When monoclinic BaCuAu<sub>2</sub>Te<sub>3</sub> (space group P2<sub>1</sub>/m, No. 11) is calculated with r²SCAN, the formation energy from the elements is -0.52 eV per atom. We ran r²SCAN on BiGaO3 (space group Pm) and found that its maximum electromechanical coupling coefficient k_t² is 40.0 %, its maximum longitudinal piezoelectric constant e<sub>33</sub> is 7.29 C/m2, its hydrostatic piezoelectric strain constant is 22.9 pC/N and its largest squared coupling factor of the thickness-shear mode is 82.6 %. We ran PBEsol, from the optical spectrum on orthorhombic CaZn (space group Cmcm, No. 63) (wavelength: 555, thickness: 10) and found that its Drude plasma energy ħω_p is 4.94 eV. When orthorhombic TiPtSi (space group Pnma, No. 62) is calculated with r²SCAN, from the Fermi surface, the ⟨ω<sub>p</sub>⟩ is 1.10 eV. When trigonal Y<sub>2</sub>SiCl<sub>2</sub> (space group P-3m1, No. 164) (temperature: 300, bands: hse06) is calculated with Boltzmann transport with scattering in proportion to the density of states (r²SCAN's bands fitted to HSE06's, with spin-orbit coupling), the S (undoped, T = 300 K, τ⁻¹ ∝ DOS) is -469 uV/K. We ran r²SCAN on trigonal Y<sub>10</sub>Ge<sub>6</sub>C (space group P-31m, No. 162) and found that its net spin moment is 0.00 μB/atom. We ran HSE06 on rhombohedral Tl<sub>2</sub>Sr<sub>2</sub>O<sub>3</sub> (space group R-3m, No. 166) and found that its computed lowest direct bandgap is 2.77 eV. When hexagonal KBH<sub>4</sub> (space group P6<sub>3</sub>mc, No. 186) is calculated with HSE06, the computed band gap is 7.37 eV. When monoclinic Na<sub>3</sub>AgSn<sub>2</sub>O<sub>6</sub> (space group C2/m, No. 12) (temperature: 300) is calculated with Boltzmann equation in PET-MAD, on a structure that the potential relaxed and DFT didn't, the direction-averaged lattice thermal conductivity at room temperature from the phonon BTE with a machine-learning interatomic potential is 4.20 W/(m K), the MLIP-BTE lattice thermal conductivity κ<sub>L</sub> in the best-conducting direction at room temperature is 5.31 W/(m K), the lowest directional lattice thermal conductivity at room temperature from the Boltzmann transport equation with a machine-learning interatomic potential is 3.18 W/(m K), the κ<sub>L</sub>,max/κ<sub>L</sub>,min at room temperature (MLIP, BTE) is 1.67, the κ<sub>L</sub>,avg (300 K, isotopically pure, BTE, MLIP) is 4.25 W/(m K) and the mean frequency-normalised phonon linewidth at room temperature from MLIP-based Boltzmann transport is 2.0 %. When monoclinic LiCl<sub>3</sub> (space group C2/m, No. 12) is calculated with r²SCAN+rVV10, the shear modulus is 10.1 GPa and the Young's modulus is 26.5 GPa. When cubic TlInCl<sub>2</sub> (space group Fm-3m, No. 225) is calculated with r²SCAN, of the electrons alone, at long wavelengths, the birefringence δ is 0.000 and the optical index n is 2.413. We ran r²SCAN+D4, averaged at 300 K on tetragonal Cu<sub>2</sub>WSe<sub>4</sub> (space group I-42m, No. 121) and found that its avg. m<sub>h</sub>* is 1.05 m_0. When KF2 (space group C2/m) is calculated with r²SCAN+rVV10, the net spin moment is 0.00 μB/atom. When Cs2PdAs2 (space group Cmcm) is calculated with r²SCAN+rVV10, the computed band gap is 0.00 eV. When monoclinic Li<sub>4</sub>CrO<sub>5</sub> (space group C2/c, No. 15) is calculated with r²SCAN, the computed lowest direct bandgap is 1.50 eV. In experiments on RbPb(CO3)F (P-6m2), the band gap is 4.1 eV (powder, 295 K, diffuse reflectance absorption edge). When hexagonal RbPb(CO<sub>3</sub>)F (space group P-6m2, No. 187) is calculated with G0W0 with the Bethe-Salpeter equation (from r²SCAN) (remark: estimated for the indirect exciton, with the direct one at 5.26 eV), the computed optical band gap (G0W0-BSE) is 4.80 eV. We ran Boltzmann equation in r²SCAN on LaAlTeO6 (space group P312) (temperature: 300, grain: 20) and found that its mean κ<sub>lat</sub> at room temperature obtained by solving the phonon Boltzmann equation with r2SCAN force constants is 8.30 W/(m K), its smallest principal value of the lattice thermal conductivity tensor at room temperature from the Boltzmann transport equation with r²SCAN is 7.25 W/(m K), its κ<sub>L</sub> anisotropy (max/min) at room temperature from the r²SCAN phonon BTE is 1.22, its average frequency-normalised phonon linewidth at room temperature (Boltzmann transport, r2SCAN) is 1.1 %, its off-diagonal share of the lattice thermal conductivity at room temperature from r2SCAN Boltzmann transport is 2 % and its phonon thermal conductivity for 20 nm grains at room temperature calculated with r2SCAN is 3.6 W/(m K). We ran r²SCAN+D4 on orthorhombic CHF (space group Amm2, No. 38) and found that its ρ<sub>calc</sub> is 2.16 g cm⁻³. When Ti(CN2)2 (space group Pbcn) is calculated with r²SCAN+D4, the static dielectric constant κ is 28.1. We ran r²SCAN on cubic AgTcO<sub>3</sub> (space group Pm-3m, No. 221) and found that its net spin moment is 0.00 μB/atom. When orthorhombic NaAuGa (space group Imm2, No. 44) is calculated with r²SCAN, from the Fermi surface, the ⟨ω<sub>p</sub>⟩ is 4.72 eV. We ran GGA-PBEsol on orthorhombic Y<sub>3</sub>Tc<sub>2</sub>Ge<sub>3</sub> (space group Cmcm, No. 63) and found that its current spin polarization P (majority minus minority) is 0.0 %. We ran r²SCAN on CaBi2Br2 (space group P-3m1) and found that its atomic volume is 38.2 A^3/atom. When orthorhombic NdAgTe<sub>2</sub> (space group P2<sub>1</sub>2<sub>1</sub>2, No. 18) is calculated with HSE06 (remark: 4f levels left out), the computed band gap is 1.20 eV.